Computed values

Within GGA-PBEsol, a Cl-for-S substitution (Cl_S) (site 1 of 5) in monoclinic Hg2Cd4S5Se (space group Cm) (1 in 15) is found to have a lattice constant a of 15.47 Å, a lattice constant b of 4.193 Å, a lattice constant c of 9.949 Å, a mean distance from the doped site to its 4 nearest neighbours of 2.827 Å and a change in volume per atom of 1.867 %.
A N-for-O substitution (N_O) (next to 1 Sc and 2 Ta) in orthorhombic scandium tantalate (space group Cmmm) (under -3% of biaxial strain in the (100) plane ({110} on the underlying tetragonal axes), 1 in 16) was studied in GGA-PBEsol, where its lattice constant a equals 6.646 Å, its lattice constant b equals 6.752 Å, its lattice constant c equals 3.019 Å, its mean distance from the doped site to its 3 nearest neighbours equals 2.013 Å and its change in volume per atom equals 0.276 %.
tetragonal ordered CdS0.5Se0.5 (space group P-4m2) was studied in GGA-PBE, where its lattice constant a equals 4.277 Å and its lattice constant c equals 6.050 Å.
rhombohedral TaHfSi2 (space group R-3m) was studied in GGA-PBEsol, where its lattice constant a equals 3.663 Å and its lattice constant c equals 18.11 Å.
Within r2SCAN meta-GGA, a Zr-for-Y substitution (Zr_Y) in B1 yttrium mononitride (25% Zr) is found to have a lattice constant a of 4.806 Å, a mean distance from the doped site to its 6 nearest neighbours of 2.403 Å and a change in volume per atom of -5.421 %.
In4Se3S (space group Pmn21) was studied in PBE+D3(BJ), where its lattice constant a equals 3.995 Å, its lattice constant b equals 6.914 Å, its lattice constant c equals 16.66 Å, its density equals 5.257 g/cm³, its mean distance to the nearest neighbour equals 2.615 Å and its mean spacing of the layers equals 8.328 Å.
monoclinic PdPtSe3S (space group P21) was studied in rev-vdW-DF2, where its lattice constant a equals 5.709 Å, its lattice constant b equals 7.838 Å and its lattice constant c equals 5.816 Å.
Within GGA-PBEsol, Al substituting for Si in zinc-blende SiGe (space group F-43m) (1 in 16) is found to have a lattice constant a of 5.550 Å, a mean distance from the doped site to its 4 nearest neighbours of 2.447 Å and a change in volume per atom of 0.619 %.
A Fe-for-Mo substitution (Fe_Mo) in gamma-molybdenum monocarbide (5.56% Fe) was studied in GGA-PBEsol, where its lattice constant a equals 2.883 Å, its lattice constant c equals 2.794 Å, its mean distance from the doped site to its 6 nearest neighbours equals 2.138 Å and its change in volume per atom equals -1.189 %.
Sn substituting for Al in AlSb (space group I-4m2) (under -1.5% of biaxial strain in the (001) plane, 6.25% Sn) was studied in DFT-LDA, where its lattice constant a equals 4.269 Å, its mean distance from the doped site to its 4 nearest neighbours equals 2.825 Å and its change in volume per atom equals 1.101 %.
Hf6C5 (space group C2/m) was studied in r2SCAN meta-GGA, where its lattice constant a equals 5.691 Å, its lattice constant b equals 9.837 Å and its lattice constant c equals 5.691 Å.
hexagonal tungsten disilicide was studied in r2SCAN meta-GGA, where its lattice constant a equals 4.581 Å and its lattice constant c equals 6.613 Å. In the lab, it shows a = 4.614, c = 6.414 Å (CrSi2 type, hexagonal, 300 K).
A nanosheet of WSeTe (under +1.2% of biaxial strain in its plane) was studied in GGA-PBEsol, where its lattice constant a equals 3.423 Å and its height between the outermost atoms equals 3.460 Å.
Within GGA-PBE, tetragonal zirconium dioxide is found to have a lattice constant a of 3.621 Å, a lattice constant c of 5.283 Å, a density of 5.908 g/cm³, a mean distance to the nearest neighbour of 2.077 Å and a mean distance from Zr to its 4 nearest neighbours of 2.077 Å. When it is measured, a = 5.11 Å (tetragonal, face-centred fluorite-type cell) and the density is 6.1 g/cm³ (tetragonal, theoretical density).
Within PBE+D3(BJ), a Cl-for-Se substitution (Cl_Se) (site 7 of 7) in trigonal ordered MoS0.25Se1.75 (space group P3m1) (1 in 21) is found to have a lattice constant a of 3.253 Å, a lattice constant c of 25.17 Å, a mean distance from the doped site to its 3 nearest neighbours of 2.478 Å and a change in volume per atom of -0.693 %.
Within GGA-PBEsol, monoclinic ordered Sn0.25Ge0.75Se0.5S0.5 (space group Pm) is found to have a lattice constant a of 4.076 Å, a lattice constant b of 7.777 Å, a lattice constant c of 5.603 Å, a density of 5.227 g/cm³, a mean distance to the nearest neighbour of 2.595 Å and a β of the conventional cell of 92.00 °.
Within r2SCAN meta-GGA, rhombohedral ordered In0.6Ga0.2Al0.2P (space group R3m) is found to have a lattice constant a of 4.047 Å, a lattice constant c of 49.73 Å, a density of 4.209 g/cm³, a mean distance to the nearest neighbour of 2.436 Å and a shortest distance between two atoms of 2.354 Å.
trigonal ordered Al0.5Ga1.5NP (space group P3m1) (under +2.4% of biaxial strain in the (0001) plane) was studied in GGA-PBEsol, where its lattice constant a equals 3.585 Å and its lattice constant c equals 11.52 Å.
A Pb-for-Al substitution (Pb_Al) in rhombohedral scandium aluminate (space group R3c) (25% Pb) was studied in GGA-PBE, where its lattice constant a equals 5.246 Å, its lattice constant c equals 14.13 Å, its mean distance from the doped site to its 6 nearest neighbours equals 2.356 Å and its change in volume per atom equals 11.67 %.
A Pb-for-In substitution (Pb_In) (site 2 of 2) in defect chalcopyrite zinc indium selenide (under -1% of biaxial strain in the (001) plane, 1 in 10) was studied in GGA-PBEsol, where its lattice constant a equals 5.619 Å, its lattice constant c equals 11.73 Å, its mean distance from the doped site to its 4 nearest neighbours equals 2.794 Å and its change in volume per atom equals 0.968 %.
orthorhombic aluminium tantalate (space group Cmc21) was studied in r2SCAN meta-GGA, where its lattice constant a equals 3.600 Å, its lattice constant b equals 16.00 Å, its lattice constant c equals 4.941 Å, its density equals 6.345 g/cm³, its mean distance to the nearest neighbour equals 1.833 Å and its mean distance from Ta to its 5 nearest neighbours equals 1.943 Å. As measured, AlTaO4 (alumotantite, Pbcn) has a density of 7.47 g/cm³.
AgNiIn4 (space group I422) was studied in GGA-PBEsol, where its lattice constant a equals 6.608 Å, its lattice constant c equals 5.437 Å, its density equals 8.754 g/cm³, its mean distance to the nearest neighbour equals 2.791 Å and its mean distance from Ni to its 10 nearest neighbours equals 2.806 Å.
Within GGA-PBEsol, a Sn-for-Al substitution (Sn_Al) in trigonal ordered In0.5Ga0.25Al0.25P (space group P3m1) (1 in 4) is found to have a lattice constant a of 4.031 Å, a lattice constant c of 13.18 Å, a mean distance from the doped site to its 4 nearest neighbours of 2.575 Å and a change in volume per atom of 1.947 %.
δ3-molybdenum mononitride was studied in GGA-PBEsol, where its lattice constant a equals 5.674 Å and its lattice constant c equals 5.623 Å. In the lab, it shows a = 5.742, c = 5.619 Å (hexagonal delta, powder XRD).
Within rev-vdW-DF2, BN (space group Fmm2) is found to have a lattice constant a of 2.512 Å, a lattice constant b of 6.555 Å and a lattice constant c of 4.344 Å.
Within r2SCAN meta-GGA, NbSiC2 (space group P63mc) is found to have a lattice constant a of 3.200 Å and a lattice constant c of 11.09 Å.
Within GGA-PBEsol, monoclinic Zn2Cu5 (space group C2/m) is found to have a lattice constant a of 11.16 Å, a lattice constant b of 2.572 Å, a lattice constant c of 6.292 Å, a density of 8.910 g/cm³, a mean distance to the nearest neighbour of 2.526 Å and a β of the conventional cell of 112.2 °.
Within r2SCAN meta-GGA, an In-for-Cd substitution (In_Cd) in trigonal ordered Cd0.5Zn0.5Te (space group P3m1) (11.1% In) is found to have a lattice constant a of 4.474 Å, a lattice constant c of 7.424 Å, a mean distance from the doped site to its 4 nearest neighbours of 2.895 Å and a change in volume per atom of 1.014 %.
A N-for-O substitution (N_O) (next to 1 Ta) in monoclinic TaAlSr4O8 (space group C2/m) (12.5% N) was studied in GGA-PBE, where its lattice constant a equals 13.38 Å, its lattice constant b equals 3.972 Å, its lattice constant c equals 7.802 Å, its mean distance from the doped site to its nearest neighbour equals 2.057 Å and its change in volume per atom equals 1.374 %.
Within r2SCAN meta-GGA, monoclinic Al6WTi (space group C2/m) is found to have a lattice constant a of 9.206 Å, a lattice constant b of 3.778 Å and a lattice constant c of 7.625 Å.
Li4TiO4 (space group Cmcm) was studied in GGA-PBEsol, where its lattice constant a equals 7.892 Å, its lattice constant b equals 7.377 Å and its lattice constant c equals 6.108 Å.
Within GGA-PBEsol, Si substituting for In in InGaAlAs3 (space group P3m1) (1 in 4) is found to have a lattice constant a of 4.100 Å, a lattice constant c of 9.963 Å, a mean distance from the doped site to its 4 nearest neighbours of 2.395 Å and a change in volume per atom of -1.811 %.